Calculated properties

Within PBE, a (110) slab of CoNi2Cu3 [Pmmm, #47] (d_slab = 8.2 Å) is found to have an average nearest-neighbor distance of 2.468 Å, a film thickness (nucleus to nucleus) of 6.282 Å and a shortest interatomic distance d_min of 2.414 Å.
Within PET-OMAD-S+D3(BJ) (machine-learned potential), substitutional Si on the P site (site 1 of 2) in Al3InGa2P3As3 [Cm, #8] (1-in-9 replacement) is found to have a ΔE_sub of 1.61 eV.
Within PBEsol, substitutional Li on the Cd site (site 5 of 5) in Cd5Zn2SSe6 [R3m, #160] (x_Li = 20%) is found to have a theoretical largest gap near E_F of 0.592 eV and a theoretical energy separation between the highest filled and lowest empty states of 0.000 eV.
Within PBE+D3(BJ), substitutional Br on the S site in In2Ga2SSe3 [P3m1, #156] (1-in-4 replacement) is found to have a lattice constant a of 3.894 Å, a cell length c of 16.21 Å, an average distance from the dopant site to its 3 nearest neighbors of 2.778 Å and a lattice volume change on a per-atom basis of 1.878 %.
NaLi3C2O6 [C2/m, #12] was studied in MACE-MPA-0 (machine-learned potential), where its ΔE_f equals -1.90 eV per atom.
A (110) slab of LiGe2N3 [Cmc21, #36] (d_slab = 9.6 Å) was studied in HSE06+D3(BJ), where its theoretical smallest direct gap equals 3.865 eV. Measurements on bulk LiGe2N3 (Cmc21) find a band gap of 3.9 eV (powder, diffuse reflectance).
A neutral Pb monovacancy in ordered Sr0.25Ca0.75Pb3 [Im-3m, #229] (supercell size: 32 atoms, reference: pure elements) was studied in TPSS (remark: doubtful: it includes the strain energy of another functional's geometry), where its formation enthalpy equals 1.05 eV.
Substitutional Ru on the Co site in FeSi-type CoGe (1-in-16 replacement) was studied in PET-OMat-S (machine-learned potential), where its ΔE_sub equals 0.02 eV.
Within MACE-MPA-0 (machine-learned potential), a (110) slab of Ni2CuZn3 [P4/mmm, #123] (d_slab = 5.7 Å) is found to have a specific surface energy of 1.36 J/m^2.
Within HSEsol, a (11-20)-cut slab of Na2HCl (approximately 7 Å thick, {110} in cubic notation, with bromine replacing the outermost chlorine) is found to have an E_vac − E_VBM of 5.78 eV.
Within PBE, a (0001) slab of hexagonal WSi2 [P6222, #180] (d_slab = 11.0 Å) (remark: doubtful: it includes the strain energy of another functional's geometry) is found to have a specific surface energy of 1.94 J/m^2.
A (11-20) slab of CaAl2Ge2 [P-3m1, #164] (d_slab = 8.4 Å) was studied in PBE, where its average nearest-neighbor distance equals 2.631 Å, its film thickness (nucleus to nucleus) equals 6.758 Å and its shortest interatomic distance d_min equals 2.513 Å.
Within r²SCAN, a neutral Lu vacancy (site 2 of 2) in Lu2O3 [Ia-3] (40-atom cell, O-rich) is found to have a formation enthalpy of 4.51 eV.
A 2D sheet of rhombohedral Sb2Se3 [R-3m, #166] (number of layers: 2) was studied in PBE+D4, where its conduction band minimum below the vacuum level equals 4.89 eV. In experiments on Sb2Se3 (Pnma), the electron affinity is 4.15 eV.
AgW3 [Fm-3m, #225] was studied in revPBE (remark: doubtful: the cell and its end members may not have kept one structure), where its enthalpy of mixing ΔH_mix with respect to pure Im-3m tungsten and Im-3m silver equals 684.8 meV/atom.
Within PBE, a (010) slab of CoFe [Cmmm, #65] (d_slab = 12.1 Å) is found to have a net magnetization of 2.24 μ_B/atom.
Within PBE, neutral antisite Ga on the Sb sublattice (site 1 of 2) in Ga3AsSb2 [P3m1, #156] (24-atom simulation cell) is found to have an average DOS within approximately ±0.4 eV of the Fermi level of 0.200 states/eV per atom.
Cl substituting for S (next to 2 Hf and 1 Zr) in a sheet of HfZrS2Te2 (1 in 12) was studied in optB88-vdW (remark: doubtful), where its E_vac − E_F equals 4.81 eV.
A neutral K monovacancy in perovskite KMgF3 (40-atom simulation cell) was studied in r²SCAN+rVV10, where its net spin magnetisation per cell equals 1 μ_B and its maximum spin magnetic moment on a single atom equals 0.043 μ_B.
A 2D sheet of Bi3SbTe6 [Cm, #8] (number of layers: 2) was studied in PBE+D3(BJ), where its theoretical smallest direct gap equals 0.546 eV.
Within r²SCAN, a (111) slab of Cs2SnI6 [Fm-3m, #225] (d_slab = 20.9 Å) is found to have an E_vac − E_VBM of 5.98 eV. Experiment gives Cs2SnI6 (Fm-3m) an ionisation energy of 5.94 eV (powder, 300 K, UPS).
Within AM05, Sb substituting for Si in FeB-type TiSi [Pnma] (25% Sb) is found to have an average DOS within approximately ±0.4 eV of the Fermi level of 0.525 states/eV per atom.
A neutral Al interstitial in Ga5AlSb6 [P3m1] (36-atom cell) was studied in HSE06 (remark: doubtful: the moment doesn't fit the electron count, so bands are partly filled on this k-mesh), where its net spin magnetisation per cell equals 0.510 μ_B and its maximum spin magnetic moment on a single atom equals 0.025 μ_B.
Within rev-vdW-DF2, substitutional As on the Te site (next to 3 Sb) in GeSb2Te4 [R3m, #160] (1-in-16 replacement) is found to have a ΔE_sub of 0.31 eV.
Within PBE+D3, alpha-MgCl2 [R-3m] is found to have a ΔE_f of -1.98 eV per atom. Measurements on it find a formation enthalpy of -642 kJ/mol (standard enthalpy, from Born-Haber cycle data).
Within mBJ, substitutional Zn on the Al site in InScAlN3 [P3m1, #156] (1-in-4 replacement) is found to have a net spin magnetisation per cell of 1 μ_B and a maximum spin magnetic moment on a single atom of 0.194 μ_B.
Substitutional As on the Se site (next to 3 Bi) in MnBi2Se2Te2 [P1, #1] (1-in-8 replacement) was studied in r²SCAN+rVV10 (remark: doubtful: the moment doesn't fit the electron count, so bands are partly filled on this k-mesh), where its net spin magnetisation per cell equals 0.817 μ_B and its maximum spin magnetic moment on a single atom equals 4.312 μ_B.
Within PET-OMat-S (machine-learned potential), a (11-20) slab of wurtzite CdS [P63mc, #186] (d_slab = 6.2 Å) is found to have a specific surface energy of 0.34 J/m^2.
A (100) slab of ordered Sn0.5Si0.5O2 [I-4, #82] (d_slab = 8.0 Å) was studied in HSE06, where its E_vac − E_VBM equals 9.68 eV.
A (110)-cut slab of GaN (~8 Å thick, outermost Ga replaced by In) was studied in LDA, where its theoretical band-gap energy equals 0.00 eV.
Within PET-MAD-S 1.6 (machine-learned potential), a (010) slab of BaGa2As2 [P21/c, #14] (d_slab = 14.8 Å) is found to have a specific surface energy of 0.77 J/m^2.
Neutral antisite Sn on the Mg sublattice (site 1 of 3) in Mg4SnSi3N8 [C2, #5] (32-atom simulation cell) was studied in PBE, where its theoretical largest gap near E_F equals 1.595 eV and its theoretical energy separation between the highest filled and lowest empty states equals 0.946 eV.